According to DSH, tetragonal perovskite lead titanate (ε_[100] = -2.4%, uniaxial) has a theoretical band gap E_g of 3.68 eV.

According to DFT-PBEsol, TlCu4Ca [F-43m] has a theoretical band gap E_g of 0.00 eV.

According to DFT-r2SCAN, In2GaTe2Se [P-3m1] (+3% biaxial strain in the (11-20) plane) has a theoretical band gap E_g of 0.00 eV.

At the HISS+SOC level, AlZnMgSr [F-43m] (external pressure of 1.5 GPa) shows a theoretical band gap E_g of 0.00 eV.

At the DFT-HSE06 level, Ca3InO [Pm-3m] (at 4 GPa) shows a theoretical band gap E_g of 0.00 eV.

At the DFT-HSE06 level, ordered Cd0.5Hg0.5S [I-42d] shows a theoretical band gap E_g of 1.21 eV.

When unstrained W (β, Pm-3n) is measured, the band gap is 0 eV (a metal, no gap). According to rMS-RPBEl, tungsten [Pm-3n] ((110) in-plane biaxial strain of +2.4%) has a theoretical band gap E_g of 0.00 eV.

At the DFT-HSE06 level, BiLiO2 [C2/c] shows a theoretical band gap E_g of 2.36 eV.

At the HISS+SOC level, IrPtSi [P4/nmm] (constrained to the PtNiSi lattice) shows a theoretical band gap E_g of 0.00 eV.

At the DFT-PBEsol level, SnMgAu2Sr [I-4m2] (constrained to the SrAu2ZnSn lattice) shows a theoretical band gap E_g of 0.00 eV.

At the r2SCANh level, Al3P2As [P3m1] shows a theoretical band gap E_g of 2.18 eV.

At the DFT-HSE06 level, Zn5Ba [P6/mmm] shows a theoretical band gap E_g of 0.00 eV.

At the rSCAN level, AgTi2As3 [P-4m2] shows a theoretical band gap E_g of 0.00 eV.

At the HISS level, Al2Ir3Fe [P-3m1] shows a theoretical band gap E_g of 0.00 eV.

According to DFT-r2SCAN, CaAuAs [Amm2] has a theoretical band gap E_g of 0.00 eV.

At the DFT-HSE06 level, AgPN2 [I-42d] shows a theoretical band gap E_g of 3.40 eV.

At the GW (G0W0 from r2SCAN) level, Mg3Zn3S2Te4 [P1] shows a theoretical band gap E_g of 2.61 eV.

At the CAM-B3LYP level, Cd2AsI [I-42d] shows a theoretical band gap E_g of 3.78 eV.

At the HISS level, Li3CeBi2 [P-3m1] (+1.5% biaxial strain in the (10-10) plane, other dimensions held) shows a theoretical band gap E_g of 0.47 eV.

According to DFT-PBEsol, CuO [P42/mmc] (-2.4% uniaxial strain along [100], other dimensions held) has a theoretical band gap E_g of 0.00 eV.

As measured, unstrained ZnAl2Se4 (I-4) has a band gap of 3.52 eV (13 K, optical energy gap). At the DFT-PBEsol level, zinc aluminum selenide [I-42m] ((110) in-plane biaxial strain of -2%) shows a theoretical band gap E_g of 1.82 eV.

At the PBEsol+D3 level, Al2GaP2Sb [I-4m2] (external pressure of 2 GPa) shows a theoretical band gap E_g of 0.85 eV.

At the HSEsol level, MgLaPt2P2 [P-3m1] (on the lattice of MgLaNi2P2) shows a theoretical band gap E_g of 0.00 eV.

In experiments on MgTe (phase not stated) at ambient pressure, the band gap is 3.6 eV. According to evGW@r2SCAN, magnesium telluride [P42/mnm] (external pressure of 2 GPa) has a theoretical band gap E_g of 4.39 eV.